Calculated properties

Formula & Space group & Theory & Result & measured \\
\hline
orthorhombic C4HfN8Sr2 & Pmna, no. 53 & r²SCAN & highest vibration at Γ, without the longitudinal shift 2245 cm⁻¹; strongest infrared line between 1800 and 2500 cm⁻¹ 2106 cm⁻¹; share of the strongest infrared line between 1800 and 2500 cm⁻¹ in the strength of all 31 %; strength of the strongest infrared line between 1800 and 2500 cm⁻¹ 7972 km/mol per formula unit; strength per volume of all the infrared lines between 1800 and 2500 cm⁻¹ 82.76 km/mol per Å³ & - \\
ε-HfH2 & I4/mmm & r²SCAN & highest vibration at Γ, without the longitudinal shift 1413 cm⁻¹; lowest optical vibration 1022 cm⁻¹; frequency of H with the other atoms held 1191 cm⁻¹ & - \\
rhombohedral As2Cu4Na & R-3m, no. 166 & r²SCAN & highest vibration at Γ, without the longitudinal shift 230 cm⁻¹; lowest optical vibration 61 cm⁻¹; frequency of Na in step with its own copies 126 cm⁻¹ & - \\
orthorhombic INbO2 & Pnma, no. 62 & r²SCAN+rVV10 & highest vibration at Γ, without the longitudinal shift 765 cm⁻¹; frequency of the strongest Raman line 630 cm⁻¹; scattering efficiency of the strongest Raman line above 50 cm⁻¹ 14001.2 10⁻⁹ per cm and steradian; scattering efficiency of all the Raman lines above 50 cm⁻¹, longitudinal ones aside 24516.9 10⁻⁹ per cm and steradian; share of the strongest Raman line in the area of all above 50 cm⁻¹, longitudinal ones aside 57 % & - \\
orthorhombic CoCs3O4 & Fmm2, no. 42 & r²SCAN+U & highest vibration at Γ, without the longitudinal shift 756 cm⁻¹; frequency of the strongest infrared line 713 cm⁻¹; share of the strongest infrared line in the strength of all 26 %; strength of the strongest infrared line 783 km/mol per formula unit; strength per volume of all the infrared lines 16.33 km/mol per Å³ & - \\
wurtzite lithium iodide & - & r²SCAN+rVV10 & highest vibration at Γ, without the longitudinal shift 314 cm⁻¹ & LiI (Fm-3m): highest zone-centre phonon = 144 cm⁻¹ (film, far-infrared transmission) \\
Ti2B2N & P63/mmc & r²SCAN & highest vibration at Γ, without the longitudinal shift 938 cm⁻¹; lowest optical vibration 98 cm⁻¹; root-mean-square frequency of the vibrations 498 cm⁻¹ & - \\
tetragonal Br8Ga2Mg & I-4m2, no. 119 & r²SCAN+rVV10 & highest vibration at Γ, without the longitudinal shift 352 cm⁻¹; frequency of the strongest Raman line 192 cm⁻¹; scattering efficiency of the strongest Raman line above 50 cm⁻¹ 373.6 10⁻⁹ per cm and steradian; scattering efficiency of all the Raman lines above 50 cm⁻¹, longitudinal ones aside 945.5 10⁻⁹ per cm and steradian; share of the strongest Raman line in the area of all above 50 cm⁻¹, longitudinal ones aside 40 % & - \\